Calculated properties

La (Im-3m), at 4 GPa by DFT (LDA) => average volume per atom 30 Å³ per atom; vs experiment: La (Fm-3m) at ambient pressure: volume 37.30 Å³/atom (diffraction)
O₆ScSn₂Ta (P4/mmm, No. 123) by DFT (LDA) (remark: without LO-TO splitting) => ω_max(Γ) 789 1/cm
N₂SiZn (R3m, No. 160) by DFT (LDA) => bulk modulus B_0 200 GPa
BaClF (F4̄3m, No. 216), pressure: 2 GPa by DFT (LDA) => lattice parameter a 6.652 Å, ρ_calc 4.328 g/cm3, average nearest-neighbor distance 2.880 Å, shortest Ba–neighbor distance in the first coordination shell 2.880 Å, maximum first-shell Ba–neighbour separation r_max 2.880 Å, change in cell volume -3.848 %; vs experiment: BaClF (phase not stated) at ambient pressure: density 4.51 g/cm³ (291 K, tetragonal)
ordered Hf₀.₂₅Ti₀.₇₅O₂ (Cmmm, No. 65), biaxial ε_∥ = -0.75%, (010) plane by CHGNet 0.3.0 (machine-learned potential) => strain energy per atom 2.128 meV atom⁻¹, mean biaxial stress (tension positive) -4.094 GPa
ordered Li₃Cd₀.₅Zn₀.₅ (R3̄m, No. 166) by MACE-MPA-0 (machine-learned potential) => E_f -0.1 eV atom⁻¹
rock-salt ScN (Fm-3m), +2.4% biaxial strain in the (001) plane by DFT (LDA) => density of states within about 0.2 eV of the Fermi energy 0.028 states/eV per atom
As₅In₆P (Pm, No. 6) by MACE-MPA-0 (machine-learned potential) (remark: without LO-TO splitting) => ω_max(Γ) 295 1/cm
ScSbTe3, sheet by DFT (r2SCAN) (remark: doubtful: the k-points may have missed a band edge, or a crossing of bands) => electron affinity 3.5 eV
In4C2TeSe (R3m) by PBE+D3(BJ) => E_f 0.4 eV atom⁻¹
W4Se5Te3 (Pm) by PET-OMat-S+D3(BJ) (machine-learned potential) (remark: without LO-TO splitting) => ω_max(Γ) 289 1/cm
ordered PdNiGe₀.₅Si₁.₅ (Pm, No. 6), biaxial ε_∥ = -0.5%, (001) plane by DFT-PBEsol => maximum first-shell Ge–neighbour separation r_max 2.528 Å, (001) out-of-plane strain 0.551 %
ordered CdGe₀.₅Si₀.₅O₃ (R3, No. 146), +2.4% [0001] uniaxial strain, lateral dimensions fixed by DFT (r2SCAN) (remark: without LO-TO splitting) => ω_max(Γ) 728 1/cm
AlHO₂ (Pnnm, No. 58) by MACE-MPA-0+D3(BJ) (machine-learned potential) => E_f -2.5 eV atom⁻¹; vs experiment: AlHO2 (boehmite, Cmcm): formation enthalpy -987.4 kJ/mol (298 K)
ordered MoS₀.₅Se₁.₅, 2D slab, -0.8% in-plane biaxial strain by PET-MAD-S 1.6 (machine-learned potential) => strain energy per atom 1.652 meV atom⁻¹, mean in-plane 2D stress (positive = tensile) -1.079 N/m
CN₂Ti₂V (P3m1, No. 156) by r2SCAN+rVV10 => density of states within about 0.2 eV of the Fermi energy 0.450 states/eV per atom
HfZrCu2Si4 (P4mm), +1% biaxial strain in the (001) plane by PET-OMat-S (machine-learned potential) => average volume per atom 16 Å³ per atom
SnO (Pmn21), +2% uniaxial strain along [001] by PBE+D3(BJ) => average volume per atom 19 Å³ per atom; vs experiment: unstrained SnO (P4/nmm): volume 18.13 Å³/atom (296 K, diffraction)
rutile HfO₂ by MS2 => theoretical direct gap E_g,dir 4.133 eV; vs experiment: HfO2 (phase not stated): smallest direct gap 5.9 eV
ordered Hf₀.₁₂₅Zr₀.₅Ti₀.₃₇₅Si (Pm, No. 6) by DFT-PBE => E_f -0.8 eV atom⁻¹
AlAs, ε_[111] = +1.5%, uniaxial by DFT-PBE => theoretical direct gap E_g,dir 1.624 eV; vs experiment: unstrained AlAs (zincblende, F-43m): smallest direct gap 2.95 eV (300 K)
ordered W₀.₅Mo₀.₅S₂ (P6̄m2, No. 187), ε_[0001] = +1.5%, uniaxial by r2SCAN+D3(BJ) => average volume per atom 18 Å³ per atom
Al3PAs2 (Cmc21) by DFT-PBEsol => directionally averaged hole effective mass (harmonic mean) 0.338 m₀
K₂O₆SbTa (P4/mmm, No. 123), ε_[110] = +1%, uniaxial by DFT (r2SCAN) => average electron effective mass 0.25 m₀